First-principles data

GGA-PBE run on orthorhombic Ge5C3 in Amm2, pressure: 5 GPa (remark: doubtful) finished: a = 3.281 Å, c-axis lattice parameter = 10.25 Å
LDA run on W3MoTe8 in P-6m2 finished: calculated E_g (direct) = 0.889 eV
PBEsol+U run on tetragonal SrTiO3 in I4/mcm, +1% uniaxial strain along [001] finished: cell volume per atom = 12.2 Å^3/atom; vs experiment: unstrained SrTiO3 (I4/mcm): volume 11.84 Å³/atom (diffraction)
GGA-PBEsol run on tetragonal Na4BN2Cl in P4/mmm, at the lattice parameters of Cu4BN2Cl finished: mean NN distance = 1.836 Å, mean Na-site bond distance (CN = 2) = 2.011 Å